We ran DFT-HSE06 on GeS2F12 in Pnnm and found that its calculated minimum direct band gap is 7.25 eV. When Pd2Ti3 in I4/mmm is calculated with DFT-r2SCAN, the calculated band gap is 0.0 eV. When Zr4ScN4 in C2/m is calculated with DFT-r2SCAN, the ΔHf is -1.8 eV atom⁻¹. When rock-salt LaTe is calculated with r2SCAN+rVV10, the mean atomic volume is 34 Å³ per atom. In the lab, it shows a volume of 32.91 Å³/atom (diffraction). We ran r2SCAN+D4 on perovskite WLaN3 and found that its volumetric mass density is 9.43 g/cm3 and its formation energy with respect to competing phases is -110 meV atom⁻¹. We ran r2SCAN+rVV10 on fcc Co and found that its largest atomic magnetic moment is 1.94 Bohr magnetons, its μ0M is 2.00 T, its Fermi-level spin polarization magnitude is 59 % and its E(lowest non-FM order) − E(FM) is 269 meV per magnetic atom. In the lab, it shows a saturation magnetisation of 1.759 T (γ). In the lab, Co (cubic close-packed (fcc), nanocrystalline, Fm-3m) shows an ordered moment of 1.8 μB (film, 21.6 nm, for Co, 300 K, SQUID magnetometry). We ran DFT-r2SCAN on GaCr2 in I4/mmm and found that its largest atomic magnetic moment is 2.63 Bohr magnetons, its μ0M is 0.00 T, its Fermi-level spin polarization magnitude is 0.00 % and its E(lowest non-FM order) − E(FM) is -308 meV per magnetic atom. When Co4La8Ba in I4/m is calculated with r2SCAN, from the optical spectrum, the Drude plasma frequency is 1.99 eV.